DFT results

We ran DFT-LDA on NiRhPdGa (space group F4̄3m, #216) and found that its net spin moment is 0.16 Bohr magnetons per atom. We ran DFT (PBE) on Mg₃Ni₂₀B₆ (space group Fm3̄m, #225) and found that its E_form is -0.31 eV atom⁻¹. When B2 RhAl (space group Pm-3m) (+2% biaxial strain in the (110) plane, other dimensions held) is calculated with r2SCAN meta-GGA, the computed bandgap is 0.00 eV. We ran LAK on an isolated sheet of ordered SnSe₀.₅Te₀.₅ (remark: doubtful: it relaxed to a cell whose proportions differ from the given one's by over 8%) and found that its CBM depth below vacuum is 3.07 eV. We ran r2SCAN meta-GGA on BaSrZrMnO6 (space group F-43m) (spins 120° spiral) and found that its maximum local spin moment is 2.486 Bohr magnetons and its energy relative to the solution from a ferromagnetic initial guess is -18.13 meV per Mn atom. We ran HSE06 hybrid DFT on Y₂ScIrAl₃Sn₂ (space group Amm2, #38) and found that its near-Fermi-level density of states (DOS, window half-width ≈ 0.2 eV) is 0.213 states/eV per atom. We ran MS1 on MgCu2In2S5 (space group Cc) (remark: doubtful: it includes the strain energy of another functional's geometry) and found that its E_form is -0.67 eV atom⁻¹. When Mg₅CoS₆ (space group C2/m, #12) is calculated with DFT-LDA, the net spin moment is 0.25 Bohr magnetons per atom. We ran HSE06 hybrid DFT on In₄Ga₃AlAs₈ (space group P4̄m2, #115) (uniaxial strain ε = -3% along [110]) and found that its average volume per atom is 25.3 A^3/atom. We ran HSE06+D3(BJ) on C₈H₆S₂ (space group P2₁/c, #14) and found that its computed min. direct gap is 3.531 eV, its isotropic shear modulus μ (Hill approximation) is 2.74 GPa, its VRH Young's modulus is 7.52 GPa and its Hill-averaged Poisson ratio is 0.374. When L12 CoPt₃ (uniaxial strain ε = -1% along [001]) is calculated with DFT (PBEsol), the net spin moment is 0.71 Bohr magnetons per atom. Experiment gives unstrained Co0.25Pt0.75 (Pm-3m) a saturation moment per atom of 0.61 μB. When BiSc₃O₆ (space group R3̄, #148) is calculated with DFT (PBEsol) (remark: doubtful), the directionally averaged hole effective mass (harmonic mean) is 2.507 m_e. We ran HSE06 hybrid DFT on Fe5Pt4Ni (space group P4/mmm) (+0.75% uniaxial strain along [001]) and found that its net spin moment is 1.92 Bohr magnetons per atom. When Ti₃Pd₅ (space group P4/mmm, #123) (20 GPa) is calculated with DFT (PBEsol), the computed bandgap is 0.00 eV. When La2GaAl2Sn (space group P-6m2) is calculated with PET-MAD-S 1.6 (machine-learned potential), the C44 is 42.51 GPa, the Hill-averaged Poisson ratio is 0.278, the vL (polycrystal) is 4.555 km/s, the aggregate shear-wave velocity VS is 2.528 km/s and the Debye temperature from elastic constants is 284.4 K. We ran TM on HgSbAs (space group C2/m, #12) and found that its computed bandgap is 0.00 eV. We ran DFT-LDA on tin ditelluride (space group P6₃mc, #186) and found that its E_form is -0.12 eV atom⁻¹. We ran OFR2 on Ag₂TlFeS₄ (space group I4̄, #82) (same cell size and shape as Ag₂TlInS₄) and found that its near-Fermi-level density of states (DOS, window half-width ≈ 0.2 eV) is 0.313 states/eV per atom, its electron spin polarization in an energy window around EF is 5.63 % and its maximum local spin moment is 3.507 Bohr magnetons. When Ag₅PdSn₂ (space group R3m, #160) is calculated with MS-PBEl, the near-Fermi-level density of states (DOS, window half-width ≈ 0.2 eV) is 0.290 states/eV per atom. We ran HSE06+D3 on C₆HCl₂N₃O₆ (space group C2, #5) and found that its mean first-shell distance ⟨R⟩ for the Cl site is 1.685 Å. When Cd2Hg3Te5 (space group I-4m2) is calculated with DFT (PBEsol), the average volume per atom is 34.5 A^3/atom. When Eu₄Pd₅P₅ (space group Cmcm, #63) is calculated with PBE+U, the net spin moment is 2.00 Bohr magnetons per atom. We ran PET-OMAD-S (machine-learned potential) on BaIn₄Sb₂ (space group C2/m, #12) (shear strain of +1.5% between the [001] and [010] directions) and found that its ΔE vs. the undeformed cell is 0.338 meV per atom and its shear stress component is 0.247 GPa. We ran DFT (PBEsol) on MnHfF6 (space group Fm-3m) (spins tetrahedral) and found that its average nearest-neighbor distance is 2.003 Å. When MoPt₃Cu₂ (space group P4/mmm, #123) is calculated with PBEsol+SOC, the near-Fermi-level density of states (DOS, window half-width ≈ 0.2 eV) is 0.662 states/eV per atom. We ran r2SCAN meta-GGA on NiCo6Ge (space group P-6m2) and found that its net spin moment is 1.37 Bohr magnetons per atom. When ZrTaN₂ (space group Pmma, #51) is calculated with DFT (PBEsol), the lowest q = 0 optical phonon frequency ν_opt (minus sign if imaginary) is 108.0 1/cm. When Mg₃Y₃RhCuZn (space group P6̄2m, #189) is calculated with GAM (remark: doubtful: it includes the strain energy of another functional's geometry), the E_form is -0.24 eV atom⁻¹. When Pb₃HfMn₂O₉ (space group P3̄m1, #164) is calculated with PBEsol+DMFT, the largest local d moment surviving at long times in the paramagnet is 2.910 Bohr magnetons and the largest instantaneous d-shell magnetic moment is 3.109 Bohr magnetons. When Sn₃Se₂Te₄ (space group P6̄m2, #187) (same cell size and shape as Mo₃Se₂Te₄) is calculated with DFT (PBEsol), the near-Fermi-level density of states (DOS, window half-width ≈ 0.2 eV) is 0.618 states/eV per atom. When Sc₂Pt₈P (space group P4/mmm, #123) is calculated with DFT (PBEsol), the E_form is -0.95 eV atom⁻¹. We ran EAM (force field) on Ti12FeCo3 (space group C2/m) (-2% biaxial strain in the (001) plane) and found that its ΔE vs. the undeformed cell is 10.31 meV per atom and its average in-plane stress (σxx + σyy)/2 (tensile > 0) is -5.306 GPa.